Simulation summary

TiSiO4 [I-4]; PBE+U; elastic stiffness coefficient c13 3.78 GPa; elastic stiffness coefficient c33 43.10 GPa; elastic stiffness coefficient c44 7.36 GPa; Hill-averaged Poisson ratio 0.003; v_L (polycrystal) 3.517 km/s; transverse sound velocity v_t of the polycrystalline aggregate 2.483 km/s
La2ReO5 [P4/n]; r²SCAN+D3(BJ); elastic stiffness coefficient c13 89.59 GPa; elastic stiffness coefficient c33 163.8 GPa; elastic stiffness coefficient c44 59.75 GPa; Hill-averaged Poisson ratio 0.309; v_L (polycrystal) 5.242 km/s; transverse sound velocity v_t of the polycrystalline aggregate 2.756 km/s
cinnabar-type HgTe; LDA; elastic stiffness coefficient c13 28.53 GPa; elastic stiffness coefficient c33 64.45 GPa; elastic stiffness coefficient c44 22.37 GPa; Hill-averaged Poisson ratio 0.282; v_L (polycrystal) 2.520 km/s; transverse sound velocity v_t of the polycrystalline aggregate 1.389 km/s [observed: HgTe (F-43m): Poisson's ratio 0.344 (isotropic average of measured elastic constants), longitudinal speed of sound 2.76 km/s (298 K)]
RbLuAsI [R3m]; PBE+D3(BJ); elastic stiffness coefficient c13 17.54 GPa; elastic stiffness coefficient c33 53.74 GPa; elastic stiffness coefficient c44 17.80 GPa; Hill-averaged Poisson ratio 0.258; v_L (polycrystal) 3.082 km/s; transverse sound velocity v_t of the polycrystalline aggregate 1.761 km/s